Simulation summary

Q: What does r2SCAN give for BrCl3Cs2I2Pb2 in Amm2 (+5.4% [100]/[001] shear strain)?
A: The strain energy is 1.702 meV atom⁻¹ and the shear stress is 0.246 GPa.

Q: What does r2SCAN give for AlCaNbO6Sr in F-43m?
A: The formation energy is -3.26 eV per atom.

Task: estimate the r2SCAN+D3(BJ) result for SrSeS in Cmcm (on the lattice of BaSeS).
Answer: computed VBM–CBM gap 1.24 eV

Task: estimate the PBEsol result for Cl2CsILi2 in P21/m.
Answer: incompressibility 8 GPa

Task: estimate the PBEsol result for B2S3 in Cmc21.
Answer: V/N 13.9 Å³ per atom
As measured, B2S3 (P21/c) has a volume of 20.04 Å³/atom (diffraction).

Task: estimate the optB88-vdW result for Ge3Se4 in Pbam.
Answer: computed VBM–CBM gap 0.00 eV

Task: estimate the HSE06 result for CaHf2O6Pb in Imm2.
Answer: V/N 13.4 Å³ per atom

Task: estimate the LDA result for RbZnAs in P63/mmc.
Answer: incompressibility 39 GPa

Task: estimate the HSE06 result for Cd2HN in R-3m (remark: doubtful: it includes the strain energy of another functional's geometry).
Answer: formation energy 0.64 eV per atom

Q: What does LDA give for Ag3AsO4 in P-43n?
A: The formation energy is -0.79 eV per atom.
Measurements on it find a formation enthalpy of -634 kJ/mol (powder, 298 K, tabulated standard enthalpy).

Task: estimate the HSE12s result for BaCaPtSr2 in P4/mmm.
Answer: computed VBM–CBM gap 0.00 eV

Task: estimate the PBEsol result for Mg2CdZnO4 in R-3m.
Answer: lowest zone-center optical phonon frequency (negative if imaginary) 87.71 cm-1, orientationally averaged electronic relative permittivity ε_r,∞ 4.412 and zero-frequency electronic refractive index (directional average) 2.100